DFT results

crystal	space group	method	volume [Å³ per atom]	expt.
Ag3AuPd12	No. 123	r²SCAN	15.5	-
BaTe4Y2	No. 63	r2SCAN+rVV10	35.4	BaTe4Y2 (Pnma): volume = 34.95 Å³/atom (diffraction)
Si	C2/m	r²SCAN	20.9	Si (Fd-3m): volume = 20.02 Å³/atom (diffraction)
MnPd2Sc	No. 123	r²SCAN	16.1	-
Ti3B2	P4/mbm	r²SCAN	11.8	-
Nd2(C2O4)3·6H2O	No. 2	r2SCAN+rVV10	10.0	volume = 10.37 Å³/atom (293 K, diffraction)
Mg4Si4Sr3	No. 71	r²SCAN	23.8	-
NaCuCrCl6	C2	r2SCAN+U	22.6	-
Sr2CuAl7	P-4m2	r²SCAN	21.3	-
tetragonal lanthanum orthoniobate	-	r²SCAN	14.2	LaNbO4 (C2/c): volume = 13.95 Å³/atom (diffraction)
CsOsF8	P4/nmm	r²SCAN	15.7	-
CaLa2PtSr	No. 123	r²SCAN	39.3	-
Li3NpPu2Te6	C2/m	r2SCAN+rVV10	29.8	-
KAlW2O8 (potassium aluminum double tungstate)	No. 164	r²SCAN	15.7	-
Pd6ScZn3	No. 11	r²SCAN	14.8	-
Ca3La	No. 129	r²SCAN	42.0	-
CSn2Ti6	No. 225	r²SCAN	16.3	-
BiCuIn4Se8	No. 160	r2SCAN+rVV10	26.1	-
AcI6In2K	No. 146	r2SCAN+rVV10	47.8	-
Al9Ni3Si	No. 194	r²SCAN	13.8	-
Pd8AuSb2	C2/m	r²SCAN	16.4	-
EuPdZn	Pnma	r²SCAN	20.9	-
Fe2Ga6Sc3	No. 62	r²SCAN	16.2	volume = 16.18 Å³/atom (diffraction)
Bi2MoO8Sb	No. 65	r2SCAN+U	14.1	-